Simulation summary

## double perovskite Cs2AgInF6 in Fm-3m, cubic
DFT-r2SCAN results
average volume per atom: 18.6 Å³ per atom

## CsAg3O2 in P-3m1, trigonal
DFT-r2SCAN results
average volume per atom: 25.3 Å³ per atom

## CuReO4 in I-4, tetragonal
DFT-r2SCAN results
average volume per atom: 22.9 Å³ per atom

## RbLiBeF4 in P63
DFT-r2SCAN results
average volume per atom: 14.3 Å³ per atom

## RbK2Au3Sb2 in R-3m, rhombohedral
r2SCAN+rVV10 results
average volume per atom: 30.1 Å³ per atom

## chalcopyrite CuGaTe2 in I-42d, tetragonal
DFT-PBE results
average volume per atom: 28.3 Å³ per atom

## BeB2O4 in Pmn21
DFT-PBE results
average volume per atom: 7.2 Å³ per atom

## α-LiAlO2 in R-3m, rhombohedral
r2SCAN0 results
average volume per atom: 7.8 Å³ per atom
experimental value: LiAlO2 (P41212): volume 10.52 Å³/atom (diffraction)

## ScPtZn2 in Fm-3m, cubic
DFT-r2SCAN results
average volume per atom: 15.2 Å³ per atom

## Cs2ThCl6 in Fm-3m, cubic
DFT-r2SCAN results
average volume per atom: 35.3 Å³ per atom
experimental value: Cs2ThCl6 (P-3m1): volume 33.68 Å³/atom (diffraction)

## LiMgPtSb in F-43m, cubic
DFT-r2SCAN results
average volume per atom: 17.4 Å³ per atom

## Ca7Pt3 in P6_3mc, hexagonal
DFT-PBE results
average volume per atom: 28.9 Å³ per atom